Calculated properties

* CsVCl3 (space group P63/mmc): r2SCAN+U volume 28.0 Å³ per atom [measured: volume = 27.28 Å³/atom (diffraction)]
* W3B16 (space group P3m1): PBE volume 8.0 Å³ per atom
* K2Ge2O5 (space group Pbcn), NM calculation: r2SCAN+U volume 17.8 Å³ per atom
* AgHgF8 (space group P-1): PBE volume 17.7 Å³ per atom